DFT results

r²SCAN+rVV10 gives monoclinic C₁₀H₁₀F₆N₂O₄ in P2₁/c a V/N of 10.0 Å³/atom. r²SCAN gives rhombohedral Na₃Ir(NO₂)₆ in R3̄m a convex hull distance ΔE_hull of 72 meV/atom, a cohesive energy of 4.08 eV per atom, a D_calc of 3.33 g/cm^3 and a formation energy per atom including spin-orbit coupling of -0.753 eV per atom. r²SCAN+U predicts that monoclinic cadmium iron fluoride (CdFeF₅) in C2/c has a splitting between the top valence band and the next same-spin band of 0.32 eV. r²SCAN gives tetragonal intermetallic Mg₄Pt₃Zn in I4/mmm a CIE L* of 86, an a* coordinate in CIELAB color space of 4, a b* value of 2 and a metric chroma C*_ab of 4. r²SCAN gives SrMoO4 in Cmcm a V_zz(Sr) of -4.77 ×10²¹ V/m², an EFG asymmetry parameter η at the Sr site of 0.22, an absolute value of eQV_zz/h at the strontium nucleus of 35.2 MHz, a highest pure quadrupole resonance frequency of strontium of 5.84 MHz, a V_zz(Mo) of -3.37 ×10²¹ V/m² and an EFG asymmetry parameter η at the Mo site of 0.20. When SrMoO4 (I41/a) is measured, the quadrupole coupling is 22.8 MHz (for Sr, for ⁸⁷Sr, by nuclear magnetic resonance, on a powder). r²SCAN+U gives Cs2NpO2(SO4)2 in P21/c a mean net atomic charge of Cs from Bader analysis of 0.93 e, a mean net atomic charge of Np from Bader analysis of 2.95 e, a mean net atomic charge of S from Bader analysis of 4.06 e and a mean net atomic charge of O from Bader analysis of -1.29 e. r²SCAN gives orthorhombic intermetallic VNiZn in Pmmn an elastic tensor component C11 of 207 GPa, an elastic tensor component C12 of 173 GPa, an elastic tensor component C13 of 103 GPa, an elastic tensor component C22 of 221 GPa, an elastic tensor component C23 of 132 GPa and an elastic tensor component C33 of 216 GPa. r²SCAN predicts that Ba2Ag3Ga5 in P-4m2 has an Ag–Ga nearest-neighbor distance of 2.66 angstrom, a shortest Ga–Ga distance of 2.68 angstrom, a shortest Ag–Ag distance of 2.74 angstrom and a Ba–Ga nearest-neighbor distance of 3.49 angstrom.